DFT results

Calculations on rocksalt rubidium iodide with HSE06+BSE yield an E$_b$^exc of the direct-exciton ground state of 0.676 eV, an energy of the first bright exciton of 4.249 eV and a BSE refractive index at 589 nm of 1.887. In the lab, it shows an exciton binding energy of 0.5 eV (from Wannier series, n=1 and 2 lines, optical exciton series) and a refractive index of 1.6474 (at 589.3 nm).

With HSE06+BSE, we obtain for rubidium lanthanum chloride (Rb$_3$LaCl$_6$) (R$\bar{3}$) (remark: doubtful) an E$_b$^exc of the direct-exciton ground state of 2.327 eV, an energy of the first bright exciton of 4.257 eV and a BSE refractive index at 589 nm of 1.693.

With HSE06+BSE, we obtain for lithium calcium bromide (Li$_2$CaBr$_4$) (C2/m) an E$_b$^exc of the direct-exciton ground state of 0.791 eV, an energy of the first bright exciton of 4.973 eV and a BSE refractive index at 589 nm of 1.900.

With HSE06+BSE, we obtain for At1 H2 Na3 (I4/mmm) (under biaxial strain of +2% in the (001) plane) an E$_b$^exc of the direct-exciton ground state of 0.634 eV, an energy of the first bright exciton of 3.738 eV and a BSE refractive index at 589 nm of 2.255.